Simulation summary

[DFT-r2SCAN] BaNb₂O₆ (Pbam, #55): density = 5.56 g/cc, E_coh = 6.67 eV per atom [measured: BaNb2O6 (orthorhombic): density 5.44 g/cm³ (298 K)]
[PBEsol with independent particles and HSE06's gap, where absorption reaches 1 per μm] YAgMgS₃ (P3m1, #156), gap: HSE06, wavelength: 589, thickness: 500 (remark: by direct transitions alone, 0.50 eV above the indirect gap): absorption onset (α = 1 μm⁻¹) = 3.17 eV
[Boltzmann equation in PET-MAD, on a structure that the potential relaxed and DFT didn't] Cs₂MgF₄ (I4/mmm, #139), temperature: 300: average lattice thermal conductivity at room temperature from the Boltzmann transport equation with a machine-learned potential = 2.20 W/(m·K), κL along the highest-κL direction (BTE, MLIP, 300 K) = 2.83 W/(m·K), smallest eigenvalue of κ_lat (ML potential, phonon BTE, T = 300 K) = 0.93 W/(m·K), κph anisotropy ratio (max/min, 300 K, MLFF + BTE) = 3.06, isotopically pure mean κL at room temperature (MLIP, BTE) = 2.21 W/(m·K), mean relative phonon linewidth at room temperature (BTE, machine-learning potential) = 4.5 %
[DFT-r2SCAN] Cu2Zn2Ge (P-3m1): formation enthalpy = 0.02 eV per atom
[DFT-r2SCAN] full-Heusler YPd₂Pb: formation enthalpy = -0.74 eV per atom
[DFT-r2SCAN] RbNa₂Nb₃O₉ (Amm2, #38): ε∞ (r2SCAN) = 4.82
[r²SCAN+rVV10] Cs₂PdI₆ (I4/mmm, #139): atomic volume = 40.5 Å³/atom
[DFT-r2SCAN] Na3AlF6 (P21/c): high-frequency dielectric constant = 1.84
[HSE06, on the structure from r²SCAN] alpha-BiTaO₄: high-frequency dielectric constant (HSE06) = 5.00
[DFT-r2SCAN] Pd2Al (Pnma): formation enthalpy = -0.83 eV per atom
[DFT-HSE06] HgWO₄ (I4₁/amd, #141): atomic volume = 15.2 Å³/atom [measured: HgWO4 (C2/c): volume 13.47 Å³/atom (295 K, diffraction)]
[DFT-PBEsol] Y₂Ni₂Sn (Immm, #71): electrical resistivity at 300 K = 34.3 μΩ-cm